DFT results

| compound | space group | case | method | remark | volume [Å³ per atom] | experimental value |
|---|---|---|---|---|---|---|
| AlMg2 | No. 15 | - | SevenNet-l3i5 (machine-learned potential) | - | 20.4 | - |
| InRhU | No. 189 | - | DFT-PBEsol | - | 20.0 | - |
| HgZnSe2 | Cm | +0.75% uniaxial strain along [11-20] | DFT-r2SCAN | - | 26.1 | - |
| In3BN3Sb | No. 156 | - | rev-vdW-DF2 | - | 16.7 | - |
| InAgSe2 | No. 166 | - | PET-MAD-S 1.6 (machine-learned potential) | - | 22.5 | InAgSe2 (I-42d): volume 27.00 Å³/atom (diffraction) |
| MnI2 | No. 12 | - | r2SCAN+rVV10 | - | 33.4 | - |
| FeCo10Ni | Pmm2 | at 20 GPa | DFT-HSE06 | - | 10.4 | - |
| Bi2K6SC4O16 | No. 203 | - | DFT-r2SCAN | - | 16.1 | - |
| tetragonal TiZn2O4 | - | - | MACE-MPA-0 (machine-learned potential) | - | 11.2 | volume 10.81 Å³/atom (diffraction) |
| NiCo2Mo3Si3 | No. 156 | +2% uniaxial strain along [1-100] | HISS | - | 13.8 | - |
| PuSi | No. 216 | - | HISS | not the ground state | 33.0 | PuSi (Pnma): volume 21.85 Å³/atom (diffraction) |
| GaIn3AsSb3 | No. 160 | +0.8% biaxial strain in the (10-10) plane | DFT-PBEsol | - | 31.8 | - |
| Ni2CoFe | No. 139 | +1.2% biaxial strain in the (001) plane | DFT-PBEsol | - | 10.7 | - |
| Fe2VCSn | No. 123 | - | DFT-PBEsol | not the ground state | 11.8 | - |
| PdSe2 | C2/m | - | DFT-HSE06 | - | 20.2 | PdSe2 (Pbca): volume 21.20 Å³/atom (diffraction) |
| C10H6N2O4 | P-1 | - | DFT (LDA) | - | 9.1 | volume 10.78 Å³/atom (diffraction) |
| AlCu3Ni3Rh | No. 160 | - | DFT-PBEsol | - | 11.5 | - |
| CuSrO2 | No. 63 | +2% uniaxial strain along [010] | r2SCAN+rVV10 | - | 13.4 | - |
| Ti7Mo6 | R-3m | +1.5% biaxial strain in the (0001) plane | MACE-MPA-0 (machine-learned potential) | - | 17.1 | - |
| NiCaO | No. 131 | - | r2SCAN+rVV10 | - | 14.2 | - |
| NbTaSc2O8 | No. 30 | -1.2% biaxial strain in the (001) plane | DFT-PBEsol | - | 11.3 | - |
| Ru2Co5 | R-3m | - | SevenNet-0 (machine-learned potential) | - | 12.2 | - |
| CdCN2 | No. 166 | - | DFT-r2SCAN | - | 13.3 | volume 13.10 Å³/atom (diffraction) |
| V2CrFe | Fm-3m | - | DFT-HSE06 | - | 11.6 | - |
| Sr6TaS8 | Fm-3m | - | SevenNet-0 (machine-learned potential) | - | 28.2 | - |
| Rb2Sc2As2S | I4/mmm | - | DFT-r2SCAN | - | 29.2 | - |
| C2H7N3O2 | No. 2 | - | HSE06+D3 | - | 7.8 | volume 7.98 Å³/atom (293 K, diffraction) |
| Ti3V2 | R-3m | - | DFT-r2SCAN | - | 15.6 | - |
| Ni4VMg3 | No. 166 | -1.6% uniaxial strain along [11-20] | SevenNet-l3i5 (machine-learned potential) | - | 13.5 | - |
| beta-PbO2 | No. 136 | +2% biaxial strain in the (001) plane | SCAN+rVV10 | - | 14.3 | unstrained PbO2 (P42/mnm): volume 13.87 Å³/atom (diffraction) |
| TaRbP2O8 | No. 12 | +0.5% uniaxial strain along [001] | PET-MAD-S 1.6 (machine-learned potential) | - | 15.9 | - |
| Tl2VSCl5 | I4mm | +1% biaxial strain in the (001) plane | DFT-PBEsol | - | 24.1 | - |